DFT results

Compound  Space group  Case  Functional  Remark  Highest Γ-point phonon frequency [cm⁻¹]  lab value
tin zirconium lead oxide (SnZrPb<sub>2</sub>O<sub>7</sub>)  C2  -  HSE06  without LO-TO splitting  691  -
rhombohedral barium bismuthate  R-3  +3.38% [1-100]/[0001] shear strain  optB88-vdW  doubtful: the cells may differ in a second way, such as a distortion that only some of them made, so their differences needn't come from the stated change; without LO-TO splitting  455  unstrained BaBiO3 (monoclinic distorted perovskite, C2/m): highest zone-centre phonon 570 cm⁻¹ (Raman scattering)
PtZn<sub>2</sub> intermetallic  P-3m1  -  PBEsol  without LO-TO splitting  207  -
NiAuIn intermetallic  Imma  +3% uniaxial deformation along [010], cell otherwise fixed  PBEsol  without LO-TO splitting  237  -
cobalt manganese antimonide (Co<sub>2</sub>MnSb)  Fm-3m  lattice fixed to that of Co<sub>2</sub>MnGa  HSE06  without LO-TO splitting  230  -
barium scandium bismuth oxide (Ba<sub>2</sub>ScBiO<sub>6</sub>)  R-3  ε<sub>biax</sub> = +2% in the (0001) plane, all other strains zero  r2SCAN  without LO-TO splitting  666  -
ordered PbGe<sub>0.25</sub>Sn<sub>0.75</sub>  Amm2  ε<sub>biax</sub> = -2.4% in the (010) plane  PBEsol  without LO-TO splitting  191  -
Fe<sub>3</sub>Sn<sub>2</sub>Pb intermetallic  P-6m2  -  PBEsol  without LO-TO splitting  254  -
barium strontium tantalum oxide (Ba<sub>3</sub>SrTa<sub>2</sub>O<sub>9</sub>)  P-3m1  ε<sub>biax</sub> = +2% in the (0001) plane  r2SCAN  without LO-TO splitting  825  -
scandium tantalum nitride (Sc<sub>3</sub>TaN<sub>4</sub>)  Cmmm  -  PBEsol  without LO-TO splitting  612  -
In7P2As3Sb2  R3m  -  PET-MAD-S 1.6 (machine-learned potential)  without LO-TO splitting  316  -
lithium potassium bismuth bromide (LiK<sub>2</sub>BiBr<sub>6</sub>)  R3  -  WC  without LO-TO splitting  235  -